Computed values

* Pd3AuGa4 in R3: r²SCAN mean atomic volume 15.2 Å3/atom
* matlockite-type BaBrF in P4/nmm: HSE calculated minimum direct band gap 6.09 eV [experiment: band gap = 8.3 eV (excitation spectrum threshold)]